Relaxed structures from a DFT study of Ni on Al's site in AlAs (F-43m)

They can include metastable forms and reference structures, such as a clean host or a free molecule. Learned potentials proposed many of the starting structures, and made any amorphous part.

A periodic cell (Al26As27Ni, charge +1), relaxed in HSE06:
54
Lattice="-8.5181 0 8.5181 0 8.5181 8.5181 -8.5181 8.5181 0" pbc="T T T"
Al -5.702 5.733 0.034
Al -2.84 0.081 2.829
Al -2.828 5.619 2.823
Al -8.496 5.73 2.829
Al -8.511 11.306 2.836
Al -5.602 8.463 2.927
As -4.267 4.242 4.257
As -7.089 7.083 4.301
As -9.928 9.936 4.288
Al -2.922 8.479 5.601
Al -5.698 0.081 5.683
Al -2.84 2.851 5.686
Al -5.702 5.619 5.697
Al -11.361 5.68 5.685
Al -0.044 5.735 5.69
Al -8.514 8.503 5.705
Al -5.7 11.373 5.692
As -7.128 4.191 7.111
As -9.934 7.079 7.108
As -4.306 7.092 7.078
As -12.757 9.934 7.117
As -7.113 9.953 7.104
As -9.943 12.797 7.099
Ni -8.524 0.198 8.52
Al -8.527 5.638 8.518
Al -2.83 5.738 8.476
Al -11.34 8.501 8.529
Al -5.713 8.505 8.508
Al -14.216 11.303 8.527
Al -2.839 11.305 8.493
Al -8.525 11.374 8.519
As -9.843 15.748 9.845
As -9.929 4.19 9.92
As -7.121 7.082 9.923
As -4.293 9.939 9.915
As -9.941 9.953 9.93
As -12.776 12.793 9.928
As -7.108 12.8 9.937
As -12.745 7.084 9.957
As -15.582 9.726 9.991
Al -5.695 5.683 11.347
Al -8.537 8.505 11.33
Al -11.352 11.374 11.343
Al -5.696 11.369 11.347
As -9.964 7.091 12.737
As -7.129 9.94 12.748
As -12.785 9.994 12.776
As -15.63 12.796 12.787
As -9.943 12.799 12.763
As -12.786 15.621 12.776
Al -8.555 11.309 14.197
As -9.981 9.743 15.569
As -12.797 12.795 15.622
As -15.721 15.748 15.713

A periodic cell (Al26As27Ni, charge +1), relaxed in HSE06:
54
Lattice="-8.5181 0 8.5181 0 8.5181 8.5181 -8.5181 8.5181 0" pbc="T T T"
Al -5.697 5.72 0.025
Al -2.85 0.061 2.837
Al -2.836 5.628 2.83
Al -8.505 5.717 2.831
Al -8.52 11.325 2.847
Al -5.617 8.463 2.91
As -4.267 4.232 4.257
As -7.095 7.082 4.294
As -9.931 9.932 4.284
Al -2.904 8.482 5.621
Al -5.69 0.061 5.675
Al -5.696 5.627 5.688
Al -11.362 5.684 5.684
Al -0.039 5.724 5.688
Al -8.516 8.505 5.703
Al -11.358 11.361 5.685
Al -5.697 11.368 5.691
As -7.12 4.204 7.1
As -9.933 7.078 7.109
As -4.302 7.089 7.083
As -12.761 9.931 7.113
As -7.111 9.951 7.104
As -9.945 12.79 7.099
Ni -8.525 0.184 8.519
Al -8.527 5.636 8.518
Al -2.835 5.726 8.482
Al -11.342 8.503 8.526
Al -5.708 8.507 8.511
Al -14.202 11.324 8.516
Al -2.85 11.322 8.492
Al -8.524 11.373 8.52
As -9.94 4.202 9.927
As -7.121 7.08 9.923
As -4.287 9.939 9.917
As -9.942 9.951 9.93
As -12.776 12.79 9.936
As -7.106 12.794 9.937
As -9.897 15.695 9.899
As -12.75 7.083 9.95
As -15.557 9.822 10.012
Al -5.694 5.687 11.348
Al -8.534 8.508 11.333
Al -11.353 11.368 11.347
Al -5.697 11.359 11.347
As -9.959 7.09 12.742
As -7.127 9.939 12.755
As -12.785 9.976 12.776
As -15.624 12.794 12.788
As -9.948 12.797 12.763
As -12.787 15.616 12.776
Al -8.558 11.324 14.189
As -9.998 9.828 15.556
As -12.797 12.793 15.616
As -15.664 15.694 15.663

A periodic cell (Al26As27Ni, net moment 3 μB), relaxed in HSE06:
54
Lattice="-8.5181 0 8.5181 0 8.5181 8.5181 -8.5181 8.5181 0" pbc="T T T"
Al -2.842 0.039 2.841
Al -5.679 2.85 2.84
Al -8.514 5.684 2.847
As -4.26 4.273 4.258
As -7.089 7.109 4.252
As -9.928 9.95 4.266
Al -5.676 0.039 5.676
Al -2.839 2.85 5.677
Al -11.351 5.67 5.685
Al -5.683 5.685 5.68
Al -8.511 8.514 5.678
As -7.1 4.26 7.096
As -9.936 7.103 7.1
As -4.255 7.11 7.086
As -12.768 9.95 7.107
As -7.098 9.944 7.098
As -9.937 12.785 7.098
Al -5.703 2.824 8.522
Al -14.189 5.684 8.525
Al -8.518 5.675 8.518
Al -2.845 5.687 8.507
Al -11.357 8.514 8.525
Al -5.678 8.515 8.513
Al -8.517 11.361 8.519
Ni -8.512 16.967 8.524
As -9.939 4.26 9.937
As -12.782 7.109 9.948
As -7.099 7.103 9.937
As -15.673 9.882 9.88
As -9.937 9.944 9.938
As -4.267 9.952 9.928
As -12.78 12.771 9.936
As -7.099 12.787 9.938
As -9.938 15.631 9.938
Al -8.51 2.824 11.332
Al -14.212 8.548 11.341
Al -11.354 5.685 11.355
Al -5.683 5.672 11.353
Al -8.523 8.515 11.359
Al -11.36 11.355 11.364
As -9.949 7.11 12.783
As -12.775 9.938 12.779
As -7.109 9.952 12.771
As -15.617 12.771 12.774
As -9.935 12.771 12.783
As -12.776 15.613 12.778
Al -8.525 5.687 14.19
Al -11.335 8.551 14.219
Al -8.532 11.337 14.226
Al -14.19 11.355 14.194
As -12.771 12.771 15.62
As -15.615 15.631 15.618
As -9.872 9.875 15.682
Al -11.329 11.337 17.026

A periodic cell (Al26As27Ni, charge -1, net moment 2 μB), relaxed in HSE06:
54
Lattice="-8.5181 0 8.5181 0 8.5181 8.5181 -8.5181 8.5181 0" pbc="T T T"
As -4.258 4.253 4.26
As -7.094 7.09 4.262
As -9.934 9.938 4.254
Al -5.688 5.662 5.69
Al -8.514 8.512 5.677
Al -11.349 11.353 5.685
As -7.099 4.224 7.101
As -9.935 7.09 7.102
As -4.26 7.091 7.096
As -12.781 9.941 7.101
As -7.097 9.945 7.1
As -9.94 12.795 7.098
Ni -8.526 0.117 8.512
Al -8.517 5.649 8.518
Al -11.361 8.512 8.521
Al -5.674 8.513 8.518
Al -8.516 11.374 8.52
Al -11.326 14.233 8.547
Al -14.208 11.324 8.559
As -9.934 4.225 9.936
As -12.772 7.088 9.943
As -7.101 7.09 9.935
As -9.938 9.945 9.938
As -4.252 9.941 9.935
As -12.77 12.787 9.928
As -7.094 12.795 9.941
As -9.878 15.679 9.886
As -15.596 9.881 9.961
Al -11.344 5.662 11.35
Al -16.994 11.326 11.348
Al -8.544 14.23 11.331
Al -11.331 17.014 11.332
Al -14.182 8.521 11.371
Al -8.519 8.514 11.361
Al -11.361 11.369 11.362
Al -5.684 11.351 11.353
Al -14.189 14.188 11.363
As -9.938 7.091 12.776
As -12.778 9.946 12.776
As -7.101 9.939 12.785
As -15.624 12.789 12.784
As -9.93 12.79 12.769
As -12.777 15.625 12.778
Al -11.371 8.524 14.182
Al -8.56 11.332 14.204
Al -14.192 11.369 14.193
Al -17.007 14.232 14.228
Al -11.364 14.188 14.192
Al -14.221 17.014 14.224
As -9.967 9.899 15.585
As -12.786 12.79 15.625
As -15.67 15.679 15.676
Al -11.349 11.332 16.995
Al -14.224 14.232 17.01

A periodic cell (Al26As27Ni, charge -2, net moment 1 μB), relaxed in HSE06:
54
Lattice="-8.5181 0 8.5181 0 8.5181 8.5181 -8.5181 8.5181 0" pbc="T T T"
As -7.095 7.093 4.236
As -9.935 9.942 4.233
As -4.254 4.257 4.254
Al -5.68 5.684 5.681
Al -8.513 8.516 5.654
Al -11.349 11.343 5.681
As -7.092 4.246 7.093
As -9.935 7.099 7.093
As -4.234 7.092 7.094
As -12.798 9.94 7.094
As -7.087 9.938 7.09
As -9.936 12.787 7.091
Ni -8.508 0.044 8.518
Al -8.514 5.661 8.517
Al -11.374 8.514 8.516
Al -5.65 8.515 8.514
Al -8.514 11.365 8.515
Al -14.226 11.331 8.573
Al -11.316 14.221 8.567
As -9.936 4.243 9.938
As -12.795 7.095 9.934
As -7.089 7.1 9.937
As -15.648 9.9 9.901
As -9.939 9.938 9.941
As -4.23 9.941 9.937
As -12.772 12.779 9.928
As -7.092 12.789 9.936
As -9.869 15.656 9.869
Al -11.348 5.686 11.346
Al -14.227 8.566 11.323
Al -16.973 11.331 11.323
Al -5.681 11.344 11.348
Al -8.568 14.222 11.318
Al -11.308 16.977 11.312
Al -8.514 8.514 11.376
Al -11.369 11.362 11.374
Al -14.18 14.185 11.366
As -9.934 7.092 12.794
As -12.77 9.915 12.776
As -7.093 9.94 12.796
As -15.617 12.779 12.774
As -9.924 12.778 12.777
As -12.771 15.631 12.775
Al -11.317 8.565 14.229
Al -8.571 11.327 14.229
Al -14.172 11.362 14.178
Al -16.979 14.221 14.228
Al -11.363 14.182 14.184
Al -14.236 16.976 14.236
As -12.77 12.777 15.623
As -9.891 9.892 15.654
As -15.678 15.654 15.675
Al -11.316 11.326 16.975
Al -14.229 14.222 16.979

A periodic cell (Al26As27Ni, charge -3), relaxed in HSE06:
54
Lattice="-8.5181 0 8.5181 0 8.5181 8.5181 -8.5181 8.5181 0" pbc="T T T"
As -4.273 4.266 4.247
As -7.108 7.093 4.215
As -9.955 9.94 4.227
Al -8.527 8.508 5.64
Al -2.84 2.837 5.679
Al -5.7 5.693 5.682
As -7.1 4.224 7.084
As -9.946 7.092 7.091
As -4.239 7.095 7.095
As -12.81 9.941 7.082
As -7.108 9.935 7.088
As -9.947 12.807 7.09
Al -8.529 5.633 8.508
Al -11.396 8.509 8.511
Al -5.663 8.511 8.513
Al -8.525 11.381 8.512
Ni -8.524 17.007 8.513
Al -14.259 11.291 8.589
Al -11.314 14.241 8.592
As -15.731 9.833 9.824
As -9.953 4.224 9.937
As -12.821 7.093 9.929
As -7.111 7.088 9.928
As -9.949 9.936 9.93
As -4.242 9.94 9.935
As -12.79 12.766 9.914
As -7.107 12.814 9.93
As -9.873 15.706 9.852
Al -11.355 5.693 11.338
Al -14.269 8.597 11.286
Al -16.966 11.29 11.295
Al -5.702 11.351 11.335
Al -8.614 14.245 11.296
Al -11.329 16.954 11.312
Al -8.525 8.512 11.375
Al -11.387 11.356 11.374
Al -14.2 14.16 11.356
As -9.942 7.095 12.799
As -12.783 9.899 12.773
As -7.102 9.941 12.795
As -15.642 12.766 12.764
As -9.928 12.763 12.776
As -12.786 15.6 12.769
Al -8.609 11.287 14.25
Al -14.183 11.356 14.167
Al -16.963 14.242 14.241
Al -11.372 14.157 14.182
Al -14.244 16.954 14.226
Al -11.3 8.592 14.256
As -12.78 12.763 15.626
As -9.835 9.822 15.721
As -15.703 15.706 15.682
Al -11.307 11.289 16.946
Al -14.259 14.244 16.942

A periodic cell (Al26As27Ni, charge +1, net moment 2 μB), relaxed in HSE06 with forces of up to 0.14 eV/Å left:
54
Lattice="-8.5181 0 8.5181 0 8.5181 8.5181 -8.5181 8.5181 0" pbc="T T T"
Al -5.668 5.679 0.029
Al -2.832 0.064 2.832
Al -5.679 2.845 2.841
Al -2.844 5.683 2.843
Al -8.493 5.678 2.853
As -4.26 4.254 4.258
As -7.087 7.107 4.259
As -9.919 9.947 4.263
Al -5.687 0.064 5.684
Al -8.53 2.837 5.706
Al -2.841 2.845 5.675
Al -11.346 5.687 5.691
Al -5.676 5.683 5.673
Al -0.029 5.681 5.666
Al -8.508 8.516 5.682
As -7.101 4.263 7.095
As -9.932 7.108 7.104
As -4.261 7.108 7.084
As -12.773 9.946 7.115
As -7.093 9.941 7.095
As -9.937 12.765 7.099
Al -11.328 2.837 8.51
Al -5.702 2.843 8.518
Al -8.517 5.683 8.519
Al -2.849 5.683 8.484
Al -11.355 8.516 8.527
Al -5.681 8.517 8.511
Al -8.517 11.347 8.519
Ni -8.51 16.979 8.526
As -9.939 4.263 9.937
As -12.777 7.107 9.95
As -7.103 7.107 9.933
As -15.677 9.866 9.879
As -9.942 9.941 9.941
As -4.262 9.948 9.919
As -12.779 12.776 9.945
As -7.1 12.768 9.937
As -9.919 15.61 9.922
Al -8.513 2.844 11.336
Al -5.687 5.69 11.347
Al -14.207 8.542 11.348
Al -8.527 8.517 11.355
Al -11.36 11.356 11.364
As -9.951 7.108 12.775
As -12.775 9.937 12.78
As -7.119 9.948 12.774
As -15.607 12.776 12.775
As -9.944 12.776 12.783
As -12.776 15.614 12.779
Al -11.339 8.544 14.214
Al -14.19 11.356 14.195
As -12.771 12.775 15.612
As -15.634 15.61 15.633
As -9.865 9.855 15.687

A periodic cell (Al26As27Ni, net moment 1 μB), relaxed in HSE06 with forces of up to 0.12 eV/Å left:
54
Lattice="-8.5181 0 8.5181 0 8.5181 8.5181 -8.5181 8.5181 0" pbc="T T T"
Al -5.688 5.693 0.012
Al -2.792 0.034 2.798
Al -8.5 5.691 2.829
Al -2.824 5.651 2.829
As -4.253 4.242 4.255
As -7.078 7.085 4.269
As -9.91 9.938 4.256
Al -5.716 0.033 5.714
Al -5.679 5.65 5.687
Al -11.353 5.689 5.679
Al -0.007 5.694 5.688
Al -8.501 8.505 5.68
Al -11.355 11.341 5.674
As -7.101 4.226 7.101
As -9.925 7.096 7.104
As -4.26 7.089 7.083
As -12.777 9.936 7.117
As -7.089 9.943 7.093
As -9.939 12.763 7.088
Ni -8.52 0.128 8.511
Al -8.513 5.655 8.516
Al -2.817 5.695 8.501
Al -11.352 8.505 8.527
Al -5.673 8.507 8.505
Al -8.512 11.355 8.516
Al -14.209 11.34 8.555
As -9.927 4.225 9.929
As -12.763 7.086 9.95
As -7.101 7.097 9.925
As -9.938 9.943 9.937
As -4.248 9.938 9.913
As -12.768 12.794 9.936
As -7.086 12.764 9.944
As -9.846 15.635 9.86
As -15.594 9.856 9.96
Al -16.99 11.342 11.342
Al -5.675 5.69 11.352
Al -14.167 8.515 11.382
Al -8.525 8.507 11.35
Al -5.671 11.339 11.357
Al -11.355 11.369 11.356
As -9.945 7.089 12.765
As -7.118 9.938 12.776
As -12.774 9.955 12.773
As -15.608 12.793 12.78
As -9.938 12.797 12.766
As -12.772 15.636 12.773
Al -11.377 8.521 14.167
Al -8.557 11.347 14.202
Al -14.188 11.369 14.193
As -9.957 9.874 15.581
As -12.779 12.796 15.613
As -15.692 15.637 15.696
Al -11.339 11.343 16.991

A periodic cell (Al26As27Ni, charge +1), relaxed in DD-RSH-CAM:
54
Lattice="-8.5181 0 8.5181 0 8.5181 8.5181 -8.5181 8.5181 0" pbc="T T T"
Al -2.841 0.06 2.829
Al -2.823 5.636 2.839
Al -8.532 5.72 2.811
Al -5.631 8.486 2.883
As -4.267 4.236 4.257
As -7.105 7.078 4.27
As -9.93 9.938 4.274
Al -2.899 8.491 5.639
Al -5.697 0.058 5.687
Al -2.843 2.846 5.685
Al -5.71 5.634 5.679
Al -11.356 5.697 5.684
Al -8.512 8.512 5.683
Al -5.68 11.365 5.692
As -7.133 4.204 7.093
As -9.927 7.09 7.107
As -4.306 7.08 7.077
As -12.771 9.931 7.118
As -7.111 9.945 7.1
As -9.947 12.785 7.1
Ni -8.527 0.165 8.517
Al -8.526 5.647 8.518
Al -14.193 5.707 8.537
Al -2.857 5.709 8.494
Al -11.347 8.507 8.526
Al -5.705 8.509 8.508
Al -14.223 11.329 8.53
Al -2.832 11.331 8.499
Al -8.525 11.372 8.518
As -9.92 4.203 9.941
As -7.125 7.091 9.925
As -9.942 9.945 9.932
As -4.282 9.935 9.915
As -12.801 12.777 9.932
As -7.105 12.788 9.934
As -9.943 15.655 9.896
As -12.747 7.079 9.957
As -15.568 9.842 10.002
Al -11.369 11.365 11.343
Al -5.695 11.363 11.349
Al -5.696 5.699 11.35
Al -8.538 8.514 11.35
Al -16.992 11.336 11.369
As -9.946 7.083 12.765
As -7.125 9.941 12.762
As -12.784 9.954 12.777
As -15.61 12.796 12.801
As -9.962 12.797 12.752
As -12.786 15.62 12.777
Al -8.523 5.724 14.226
Al -8.584 11.337 14.184
As -10.002 9.854 15.553
As -12.771 12.78 15.621
As -15.628 15.656 15.663

A periodic cell (Al26As27Ni, charge +1, net moment 2 μB), relaxed in DD-RSH-CAM:
54
Lattice="-8.5181 0 8.5181 0 8.5181 8.5181 -8.5181 8.5181 0" pbc="T T T"
Al -5.69 5.688 0.003
Al -2.825 0.036 2.816
Al -2.84 5.666 2.837
Al -5.67 8.517 2.859
As -4.268 4.237 4.257
As -7.106 7.077 4.263
As -9.926 9.936 4.256
Al -5.71 0.035 5.7
Al -2.851 2.829 5.678
Al -11.364 5.693 5.68
Al -5.692 5.666 5.682
Al -0.002 5.689 5.689
Al -8.517 8.518 5.678
Al -2.866 8.516 5.657
As -7.111 4.227 7.096
As -9.935 7.088 7.103
As -4.275 7.082 7.094
As -12.79 9.932 7.12
As -7.107 9.938 7.098
As -9.953 12.761 7.088
Ni -8.532 0.133 8.51
Al -8.527 5.66 8.518
Al -2.842 5.689 8.514
Al -11.362 8.516 8.524
Al -5.691 8.518 8.512
Al -8.527 11.37 8.517
Al -14.213 11.361 8.557
As -9.94 4.226 9.942
As -12.777 7.082 9.942
As -7.117 7.088 9.93
As -9.947 9.937 9.936
As -4.264 9.934 9.915
As -12.783 12.784 9.938
As -7.1 12.762 9.944
As -9.937 15.587 9.925
As -15.573 9.916 9.986
Al -8.53 14.205 11.348
Al -5.688 5.694 11.355
Al -8.535 8.519 11.355
Al -5.686 11.346 11.356
Al -16.996 11.357 11.354
Al -11.37 11.369 11.358
As -9.944 7.078 12.773
As -12.785 9.933 12.776
As -7.128 9.935 12.778
As -15.619 12.783 12.781
As -9.951 12.784 12.771
As -12.785 15.625 12.776
Al -14.2 11.368 14.195
Al -8.57 11.361 14.196
As -10.008 9.933 15.557
As -12.788 12.784 15.614
As -15.631 15.588 15.632
Al -11.36 11.364 17

A periodic cell (Al26As27Ni, net moment 3 μB), relaxed in DD-RSH-CAM:
54
Lattice="-8.5181 0 8.5181 0 8.5181 8.5181 -8.5181 8.5181 0" pbc="T T T"
Al -2.842 0.048 2.843
Al -5.681 2.855 2.838
Al -8.52 5.673 2.863
As -4.259 4.271 4.259
As -7.095 7.109 4.257
As -9.928 9.955 4.263
Al -5.675 0.048 5.676
Al -2.838 2.855 5.68
Al -11.347 5.682 5.689
Al -5.683 5.687 5.682
Al -8.515 8.52 5.677
As -7.099 4.259 7.099
As -9.932 7.109 7.104
As -4.258 7.108 7.094
As -7.098 9.947 7.098
As -12.773 9.955 7.108
As -9.935 12.789 7.1
Al -14.174 5.673 8.518
Al -8.517 5.676 8.519
Al -2.861 5.675 8.518
Al -11.358 8.52 8.522
Al -5.677 8.52 8.515
Al -14.223 11.348 8.539
Al -8.518 11.363 8.518
Ni -8.517 16.96 8.519
As -9.936 4.259 9.937
As -12.778 7.109 9.942
As -7.102 7.109 9.934
As -15.641 9.912 9.913
As -9.938 9.946 9.938
As -4.264 9.954 9.928
As -12.79 12.767 9.94
As -7.101 12.79 9.936
As -9.994 15.56 9.996
Al -5.686 5.684 11.349
Al -14.212 8.552 11.342
Al -17.013 11.348 11.331
Al -11.353 5.687 11.354
Al -8.521 8.52 11.359
Al -11.362 11.358 11.366
As -9.941 7.108 12.779
As -12.776 9.931 12.778
As -7.108 9.954 12.773
As -15.613 12.768 12.763
As -9.938 12.767 12.793
As -12.776 15.615 12.778
Al -8.515 5.675 14.175
Al -11.34 8.551 14.214
Al -8.54 11.345 14.226
Al -14.188 11.358 14.192
As -9.912 9.911 15.642
As -12.761 12.767 15.617
As -15.558 15.561 15.56
Al -11.329 11.345 17.016

A periodic cell (Al26As27Ni, charge -1, net moment 2 μB), relaxed in DD-RSH-CAM:
54
Lattice="-8.5181 0 8.5181 0 8.5181 8.5181 -8.5181 8.5181 0" pbc="T T T"
As -4.257 4.256 4.26
As -7.095 7.092 4.259
As -9.938 9.937 4.256
Al -5.685 5.668 5.689
Al -8.515 8.513 5.675
Al -11.349 11.353 5.688
As -7.1 4.237 7.102
As -9.937 7.094 7.098
As -4.256 7.092 7.097
As -12.78 9.935 7.098
As -7.097 9.943 7.097
As -9.935 12.794 7.099
Ni -8.53 0.096 8.508
Al -8.517 5.661 8.52
Al -11.36 8.514 8.522
Al -5.673 8.514 8.515
Al -8.517 11.367 8.519
Al -11.333 14.219 8.549
Al -14.199 11.337 8.551
As -9.933 4.236 9.937
As -12.777 7.093 9.941
As -7.097 7.096 9.939
As -9.937 9.943 9.94
As -4.255 9.935 9.941
As -12.771 12.784 9.929
As -7.1 12.792 9.938
As -9.913 15.635 9.919
As -15.577 9.939 9.975
Al -11.347 5.668 11.35
Al -8.545 14.22 11.338
Al -11.333 17.004 11.338
Al -14.192 8.525 11.362
Al -8.52 8.513 11.364
Al -17.002 11.336 11.354
Al -11.362 11.361 11.364
Al -5.684 11.354 11.351
Al -14.19 14.188 11.366
As -9.939 7.092 12.781
As -12.778 9.931 12.776
As -7.095 9.936 12.78
As -15.627 12.783 12.784
As -9.927 12.785 12.771
As -12.777 15.633 12.777
Al -11.363 8.525 14.191
Al -8.546 11.343 14.195
Al -14.189 11.361 14.192
Al -17.003 14.222 14.221
Al -11.363 14.188 14.189
Al -14.218 17.004 14.22
As -9.99 9.962 15.564
As -12.783 12.786 15.626
As -15.633 15.636 15.643
Al -11.36 11.344 17.009
Al -14.216 14.218 17.011

A periodic cell (Al26As27Ni, charge -2, net moment 1 μB), relaxed in DD-RSH-CAM:
54
Lattice="-8.5181 0 8.5181 0 8.5181 8.5181 -8.5181 8.5181 0" pbc="T T T"
As -7.096 7.092 4.236
As -9.936 9.943 4.234
As -4.254 4.257 4.254
Al -5.68 5.684 5.68
Al -8.513 8.516 5.654
Al -11.349 11.344 5.682
As -7.092 4.246 7.093
As -9.934 7.1 7.093
As -4.234 7.09 7.095
As -12.796 9.94 7.093
As -7.088 9.937 7.091
As -9.937 12.789 7.091
Ni -8.509 0.045 8.519
Al -8.514 5.661 8.517
Al -11.375 8.514 8.516
Al -5.65 8.515 8.514
Al -8.514 11.366 8.515
Al -14.22 11.335 8.57
Al -11.322 14.217 8.57
As -9.936 4.243 9.938
As -12.795 7.094 9.933
As -7.09 7.101 9.936
As -15.635 9.914 9.911
As -9.939 9.937 9.94
As -4.232 9.942 9.939
As -12.773 12.778 9.931
As -7.092 12.791 9.937
As -9.898 15.647 9.896
Al -11.348 5.686 11.346
Al -14.222 8.565 11.327
Al -16.975 11.333 11.327
Al -5.681 11.345 11.347
Al -8.572 14.219 11.322
Al -11.321 16.978 11.324
Al -8.514 8.513 11.376
Al -11.367 11.362 11.373
Al -14.181 14.185 11.365
As -9.934 7.091 12.794
As -12.77 9.917 12.776
As -7.091 9.941 12.794
As -15.616 12.778 12.774
As -9.925 12.777 12.778
As -12.771 15.623 12.775
Al -11.321 8.564 14.225
Al -8.569 11.329 14.224
Al -14.174 11.361 14.179
Al -16.975 14.218 14.224
Al -11.362 14.182 14.185
Al -14.223 16.978 14.224
As -9.902 9.905 15.643
As -12.769 12.776 15.621
As -15.649 15.646 15.648
Al -11.322 11.329 16.977
Al -14.224 14.219 16.975

A periodic cell (Al26As27Ni, charge -3), relaxed in DD-RSH-CAM:
54
Lattice="-8.5181 0 8.5181 0 8.5181 8.5181 -8.5181 8.5181 0" pbc="T T T"
As -4.273 4.266 4.247
As -7.11 7.093 4.214
As -9.954 9.941 4.226
Al -8.526 8.509 5.641
Al -5.699 5.695 5.681
Al -11.357 11.356 5.68
As -7.099 4.224 7.082
As -9.946 7.092 7.091
As -4.238 7.095 7.096
As -12.811 9.942 7.083
As -7.108 9.937 7.087
As -9.946 12.81 7.091
Al -8.529 5.633 8.508
Al -11.396 8.509 8.511
Al -5.664 8.512 8.512
Al -8.525 11.381 8.512
Ni -8.523 17.007 8.513
Al -14.262 11.292 8.591
Al -11.315 14.241 8.595
As -15.73 9.829 9.824
As -9.954 4.224 9.939
As -12.823 7.093 9.927
As -7.111 7.088 9.927
As -9.95 9.937 9.93
As -4.24 9.941 9.934
As -12.792 12.764 9.912
As -7.109 12.817 9.93
As -9.876 15.708 9.853
Al -11.356 5.694 11.338
Al -14.27 8.595 11.286
Al -16.964 11.29 11.292
Al -5.703 11.352 11.334
Al -8.618 14.247 11.295
Al -11.331 16.952 11.314
Al -8.525 8.512 11.375
Al -11.387 11.357 11.376
Al -14.201 14.158 11.355
As -9.941 7.094 12.8
As -12.782 9.895 12.773
As -7.103 9.942 12.797
As -15.644 12.766 12.762
As -9.925 12.762 12.778
As -12.786 15.598 12.77
Al -14.182 11.357 14.166
Al -16.959 14.243 14.242
Al -11.37 14.155 14.184
Al -14.242 16.953 14.224
Al -11.299 8.589 14.256
Al -8.612 11.287 14.254
As -12.778 12.762 15.628
As -9.835 9.817 15.722
As -15.701 15.708 15.68
Al -11.303 11.289 16.945
Al -14.26 14.244 16.938

A periodic cell (Al26As27Ni, charge -3), relaxed in DD-RSH-CAM:
54
Lattice="-8.5181 0 8.5181 0 8.5181 8.5181 -8.5181 8.5181 0" pbc="T T T"
Ni -0.043 0.045 0.028
As -7.112 7.093 4.234
As -9.952 9.936 4.229
As -4.265 4.258 4.251
Al -5.692 5.673 5.673
Al -8.534 8.505 5.652
Al -11.355 11.343 5.677
As -7.105 4.239 7.087
As -9.949 7.094 7.084
As -4.252 7.09 7.09
As -12.798 9.931 7.087
As -7.105 9.935 7.085
As -9.946 12.797 7.083
Al -8.53 5.655 8.51
Al -11.372 8.506 8.514
Al -5.668 8.501 8.508
Al -8.535 11.357 8.504
Al -14.226 11.317 8.56
Al -11.344 14.207 8.562
As -9.944 4.241 9.926
As -12.799 7.098 9.929
As -7.103 7.093 9.932
As -15.633 9.91 9.909
As -9.946 9.943 9.931
As -4.253 9.933 9.934
As -12.789 12.769 9.922
As -7.11 12.789 9.923
As -9.921 15.621 9.899
Al -11.356 5.676 11.338
Al -14.229 8.553 11.325
Al -16.992 11.317 11.318
Al -5.691 11.347 11.338
Al -8.583 14.211 11.322
Al -11.336 16.966 11.317
Al -8.537 8.503 11.361
Al -11.376 11.346 11.367
Al -14.195 14.171 11.359
As -9.949 7.095 12.783
As -12.786 9.918 12.774
As -7.102 9.932 12.776
As -15.641 12.771 12.77
As -9.93 12.77 12.774
As -12.788 15.623 12.774
Al -11.338 8.553 14.218
Al -14.187 11.349 14.178
Al -8.579 11.313 14.214
Al -16.993 14.221 14.218
Al -11.371 14.168 14.18
Al -14.239 16.975 14.222
As -9.921 9.905 15.623
As -12.784 12.774 15.628
As -15.668 15.652 15.65
Al -11.335 11.314 16.974
Al -14.237 14.22 16.977

A periodic cell (Al26As27Ni, charge +1, net moment 2 μB), relaxed in DD-RSH-CAM:
54
Lattice="-8.5181 0 8.5181 0 8.5181 8.5181 -8.5181 8.5181 0" pbc="T T T"
Al -2.837 0.069 2.838
Al -5.681 2.857 2.838
Al -8.513 5.674 2.867
As -4.26 4.259 4.258
As -7.093 7.103 4.26
As -9.921 9.952 4.264
Al -5.681 0.069 5.68
Al -8.543 2.837 5.711
Al -2.837 2.858 5.68
Al -11.345 5.699 5.693
Al -5.68 5.687 5.679
Al -8.509 8.524 5.678
As -7.102 4.257 7.1
As -9.93 7.113 7.106
As -4.261 7.102 7.092
As -7.095 9.945 7.096
As -12.772 9.952 7.115
As -9.934 12.779 7.101
Al -11.325 2.836 8.497
Al -5.709 2.84 8.539
Al -14.17 5.675 8.527
Al -8.517 5.686 8.519
Al -2.864 5.677 8.51
Al -11.358 8.525 8.526
Al -5.678 8.524 8.511
Al -8.518 11.361 8.518
Ni -8.516 16.95 8.519
As -9.934 4.257 9.935
As -12.775 7.103 9.944
As -7.105 7.113 9.931
As -15.645 9.892 9.909
As -9.94 9.945 9.94
As -4.264 9.952 9.922
As -12.796 12.764 9.946
As -7.102 12.78 9.935
As -10.001 15.543 10.004
Al -8.493 2.84 11.327
Al -5.689 5.701 11.346
Al -14.209 8.552 11.345
Al -11.357 5.687 11.357
Al -8.526 8.524 11.358
Al -11.364 11.363 11.367
As -9.943 7.102 12.775
As -12.775 9.925 12.779
As -7.115 9.952 12.772
As -15.606 12.765 12.759
As -9.944 12.765 12.797
As -12.775 15.618 12.778
Al -8.523 5.676 14.17
Al -11.342 8.551 14.212
Al -14.187 11.363 14.191
As -9.907 9.892 15.647
As -12.756 12.765 15.611
As -15.55 15.542 15.551
